[N12] Mg2MnRuAl2 (Cmmm): density of states within about 0.4 eV of the Fermi energy = 0.634 states/eV per atom, spin polarisation of the electronic states near the Fermi level = -33.90 %, maximum local spin moment = 2.405 Bohr magnetons, ΔH_mix relative to MgRuAl (Pmmm) and MgMnAl (Pmmm) = -9.652 meV per atom
[r2SCAN+SOC] NaCaIrH6 (F-43m): volume = 10 A^3/atom
[optB88-vdW] NaLi2MoF6 (R-3, #148), [0001] axis strained uniaxially by +3%: maximum local spin moment = 2.540 Bohr magnetons
[r2SCAN+SOC] Hf2TaNbC4 (P2/m, #10): density of states within about 0.2 eV of the Fermi energy = 0.290 states/eV per atom
[TM] HfNbC2 (R3m, #160), lattice fixed to that of TiNbC2: density of states within about 0.2 eV of the Fermi energy = 0.451 states/eV per atom, mean carrier speed at the Fermi energy = 3.286 10⁵ m/s
[HSE06] Y2Rh2PbSi (Imma, #74): aggregate compressional wave velocity VP = 4.383 km/s, transverse wave speed cT in a polycrystalline solid = 2.480 km/s, Debye temperature (elastic) = 297.7 K
[HSE06] NbNiIrPt (Pmmm, #47): bulk modulus B = 285 GPa
[HSEsol] Cs2VI3F (Immm, #71): maximum local spin moment = 2.435 Bohr magnetons
[HSE06] CaInAlSe4 (I-4, #82): theoretical minimum direct band gap = 3.336 eV
[PBEsol] Hf2TiSiO8 (I-4m2, #119): transverse wave speed cT in a polycrystalline solid = 3.414 km/s, Debye temperature (elastic) = 508.0 K
[MACE-MPA-0 (machine-learned potential)] Rb2CsTcO4 (I-4, #82): Hill-averaged shear modulus GH = 6.23 GPa, modulus of elasticity (Hill average) = 17.06 GPa, elastic stiffness coefficient c11 = 49.98 GPa, elastic stiffness coefficient c12 = 15.86 GPa, elastic stiffness coefficient c13 = 18.61 GPa, elastic stiffness coefficient c33 = 18.59 GPa
[PBEsol] NbNi2In (P4/mmm): volume = 15 A^3/atom
[PBEsol] CaBi2ZrO6 (R3, #146), pressure: 1.5 GPa (remark: without LO-TO splitting): maximum zone-center phonon frequency (no LO-TO splitting) = 637 cm⁻¹
[r2SCAN] Na2La2Se3S (Cm, #8): average ε∞ = 5.172, zero-frequency electronic refractive index (directional average) = 2.274
[HSE06+D3(BJ)] Al2Sn3SiO11 (P1, #1): theoretical band gap = 3.1 eV
[PBEsol] Mn2Pt3Cu (P4/mmm): density of states within about 0.4 eV of the Fermi energy = 0.675 states/eV per atom, Hill-averaged shear modulus GH = 94.93 GPa, modulus of elasticity (Hill average) = 246.2 GPa, ω_max(Γ) of the simulation cell = 265.5 cm⁻¹, maximum local spin moment = 3.439 Bohr magnetons, polycrystalline Poisson's ratio ν (Hill average) = 0.297
[SCAN] GeSSe (P-3m1, #164) (remark: doubtful: the gap is so narrow that the bands may be inverted): reciprocal of the direction-averaged inverse hole effective mass = 0.494 m0
[r2SCAN+SOC] YSc3Al2N6 (P2/m, #10): volume = 11 A^3/atom
[PBEsol] Cu3Pt (I4/mmm, #139): ρ0λ within the basal plane = 10.16 10⁻¹⁶ Ω m², ρ0λ along c = 8.137 10⁻¹⁶ Ω m²
[LAK] Ni2AuCu (Cmmm, #65) (remark: doubtful): mean carrier speed at the Fermi energy = 4.201 10⁵ m/s
[HSE06] Sr2CrSbO6 (C2/m): maximum local spin moment = 2.592 Bohr magnetons; vs observed: Sr2CrSbO6 (P-1): ordered moment = 2.368 μB (for Cr, 2 K, neutron powder diffraction)
[HSE06] Cs2CaCd2Te4 (C2/m, #12): theoretical minimum direct band gap = 2.356 eV, reciprocal of the direction-averaged inverse hole effective mass = 0.568 m0
[r2SCAN] VAu3 (P4/mmm, #123) (remark: not the ground state; doubtful): ΔHf = 0.0 eV per atom
[r2SCAN+rVV10] ZrW2S5Se (Cm, #8), pressure: 6 GPa (remark: without LO-TO splitting): maximum zone-center phonon frequency (no LO-TO splitting) = 443 cm⁻¹
[HSE06] MgSn4Se5 (R-3m, #166): ΔHf = -0.6 eV per atom
[PET-OMAD-S (machine-learned potential)] Mg2STe (R3m, #160): lowest optical phonon frequency at Γ (imaginary shown as negative) = 28.48 cm⁻¹
[r2SCAN] Au2ZnSiTe4 (I-4): cell length a = 6.215 Å, lattice parameter c = 12.10 Å, density = 7.093 g/cm^3, mean nearest-neighbour distance = 2.615 Å
[r2SCAN] Ca2HfZrP4 (P2/m): volume = 21 A^3/atom
[PBEsol] Hf6NiGe2 (P-62m), -0.5% uniaxial strain along [0001]: density of states within about 0.2 eV of the Fermi energy = 0.866 states/eV per atom, strain-induced change in total energy = 0.143 meV per atom, axial stress under uniaxial loading (tensile positive) = -0.531 GPa
[HSE06] BaCaAu2Ag2 (P-3m1, #164), pressure: 8 GPa (remark: without LO-TO splitting): maximum zone-center phonon frequency (no LO-TO splitting) = 206 cm⁻¹
[PBEsol] TaVIr6Al4 (I4/mmm, #139), +2.4% strain along [001], no Poisson relaxation: mean nearest-neighbour distance = 2.626 Å, shortest bond length from Al to its first coordination sphere = 2.600 Å, longest Al bond length in the first coordination shell = 2.607 Å
[PBEsol] TlHgInCl6 (P312, #149): me* = 0.64 m0